With PET-OMat-S (machine-learned potential), we obtain for SrPt₃Cu₂ [P6/mmm] (remark: without LO-TO splitting) a top zone-centre optical mode of 248 1/cm.
Calculations on NbVAl [Imma] with PET-OMat-S (machine-learned potential) (remark: without LO-TO splitting) yield a top zone-centre optical mode of 484 1/cm.
With SOGGA11, we obtain for wurtzite BP (-3.6% axial strain in the [0001] direction) (remark: without LO-TO splitting) a top zone-centre optical mode of 845 1/cm. In the lab, unstrained BP (zinc blende, F-43m) shows a highest zone-centre phonon of 794 cm⁻¹ (300 K, Raman scattering).
Calculations on Ba2AgMg [Amm2] with DFT-HSE06 (remark: without LO-TO splitting) yield a top zone-centre optical mode of 169 1/cm.
Calculations on Pd₄AuIn [C2/m] (12 GPa) with PET-MAD-S 1.6 (machine-learned potential) (remark: without LO-TO splitting) yield a top zone-centre optical mode of 227 1/cm.
With HISS, we obtain for Ti₂NbC [C2/m] (remark: without LO-TO splitting) a top zone-centre optical mode of 672 1/cm.
Calculations on Hf₃ON [R3m] with DFT-PBEsol (remark: without LO-TO splitting) yield a top zone-centre optical mode of 537 1/cm.
Calculations on BaIrNiCu [R3m] with DFT-PBEsol (remark: without LO-TO splitting) yield a top zone-centre optical mode of 244 1/cm.
Calculations on HfZrNiSi₃ [Amm2] (in the HfTiNiSi₃ lattice) with MACE-MPA-0 (machine-learned potential) (remark: without LO-TO splitting) yield a top zone-centre optical mode of 344 1/cm.
With DFT-PBEsol, we obtain for Zn3TiRh4 [P4/mmm] (remark: without LO-TO splitting) a top zone-centre optical mode of 275 1/cm.
With PET-MAD-S 1.6 (machine-learned potential), we obtain for VIr₂Zn [P4/mmm] (4 GPa) (remark: without LO-TO splitting) a top zone-centre optical mode of 309 1/cm.
With DFT-r2SCAN, we obtain for Mn₂PtGe [P4/mmm] (-3.6% axial strain in the [100] direction) (remark: doubtful; without LO-TO splitting) a top zone-centre optical mode of 258 1/cm.
Calculations on SbAlPAs [Cc] (on the lattice of TlAlPAs) with DFT-PBEsol (remark: without LO-TO splitting) yield a top zone-centre optical mode of 434 1/cm.
Calculations on HfSiC₂ [P6₃mc] with PET-OMat-S (machine-learned potential) (remark: without LO-TO splitting) yield a top zone-centre optical mode of 824 1/cm.
Calculations on ZrRhPdAu [Pmmm] (uniaxial strain ∥ [010]: +1.6%, transverse dimensions constant) with DFT-r2SCAN (remark: without LO-TO splitting) yield a top zone-centre optical mode of 187 1/cm.
Calculations on Ba2MgF6 [I4/mmm] with PET-MAD-S 1.6+D3(BJ) (machine-learned potential) (remark: without LO-TO splitting) yield a top zone-centre optical mode of 563 1/cm.